r2SCAN meta-GGA gives BaO3 in P-421m a mass density of 5.28 g cm⁻³, an energy relative to competing phases of 127 meV/atom and a cohesive energy (E_coh) of 4.06 eV/atom.
DD-r2SCANH with spin-orbit coupling predicts that Ga6SnTe10 in C2 has a computed band gap of 1.20 eV.
r2SCAN meta-GGA predicts that GaN4Nb3 in Pm-3m has a modulus of rigidity of 70 GPa and an elastic modulus of 193 GPa.
r2SCAN meta-GGA predicts that B2LuO6Sc in R-3 has an incompressibility of 168 GPa.
r2SCAN meta-GGA gives CrCo6Ga5 in Cmmm a maximum local magnetic moment of 2.28 Bohr magnetons, a μ_0M_s of 0.00 T, a Fermi-level spin polarization magnitude of 0.00 % and a magnetic energy difference ΔE = E_other − EFM (lowest-energy other order) of -9 meV per magnetic atom.
r2SCAN meta-GGA gives the (411) surface of MnPt8 in I4/mmm a workfunction of 5.37 eV.
r2SCAN meta-GGA gives Hg4SSe3 in P3221 an incompressibility of 16 GPa.
r2SCAN+U predicts that β-bismuth iron oxide in Pnma has a heat of formation of -1.51 eV/atom.
r2SCAN meta-GGA gives Ca3SnH2 in Cmcm a mean atomic volume of 21.9 Å^3/atom. As measured, it has a volume of 21.93 Å³/atom (296 K, diffraction).
HSE06 hybrid DFT gives Ba3GeO in Pnma (temperature: 300) a lattice thermal conductivity along the c axis at 300 K (BTE, HSE06) of 1.12 W/m-K. Experimentally, Ba3GeO (Pnma) has a thermal conductivity of 0.77 W/(m K) (polycrystal, 80.4% dense, 300 K, less the electrons' part, laser flash).
r2SCAN+rVV10 gives the (112) surface of BeCdSn2As4 in I-42m (remark: may be polar) a surface energy σ of 0.93 J/m².
r2SCAN+rVV10 predicts that L12 CrPt3 has a computed band gap of 0.00 eV.
r2SCAN meta-GGA predicts that BaGe7N10 in Pc has a magnetic moment per atom of 0.00 μB per atom.
r2SCAN+rVV10 predicts that CsVO3 in Pbcm has a mean atomic volume of 18.6 Å^3/atom. As measured, CsVO3 (Pbcm) has a volume of 19.11 Å³/atom (diffraction).
r2SCAN meta-GGA predicts that GaS6Y3 in Cmc21 has a mass density of 3.83 g cm⁻³, an energy relative to competing phases of -7 meV/atom and a cohesive energy (E_coh) of 5.30 eV/atom.
r2SCAN meta-GGA predicts that Ti3GaC2 in P63/mmc has a mean atomic volume of 12.5 Å^3/atom.
r2SCAN meta-GGA gives the (001) surface of CaCo2As2 in I4/mmm a workfunction of 1.92 eV.
r2SCAN+U predicts that CuFNbO3 in P-1 has a computed Kane energy parameter of the lowest vertical band-to-band transition of 0.02 eV, a computed blueshift of the optical absorption onset from the electronic band gap of 0.09 eV, a birefringence (λ = 589 nm) of 0.348 and a real part of the complex refractive index at 589 nm of 2.25.
derived from the Boltzmann equation for a metal (on r2SCAN's electron-phonon coupling, with PBEsol's spin-orbit correction) predicts that C3Hf2Ti2 in C2/m has a phonon-limited mass resistivity at 300 K of 185.5 μΩ cm g/cm³.
r2SCAN meta-GGA predicts that the (112) surface plane of Co6DyFe5Ti in Imm2 has a surface energy σ of 2.25 J/m².
anisotropic Eliashberg theory in r2SCAN gives GeSSc2 in R-3m an anisotropic Migdal–Eliashberg critical temperature Tc (r²SCAN, SOC-corrected where applicable) of 0.0 K.
r2SCAN meta-GGA predicts that sodalite-type C4A3 has a proportion of heat-carrying phonon scattering due to four-phonon interactions in an r2SCAN BTE calculation at 300 K of 7.0 %.
r2SCAN meta-GGA predicts that the (110) surface of In2Te2S in Cc (remark: may be polar) has a surface energy σ of 0.39 J/m².
r2SCAN meta-GGA gives Ba4Ga5Zn3 in P-6m2 an incompressibility of 39 GPa.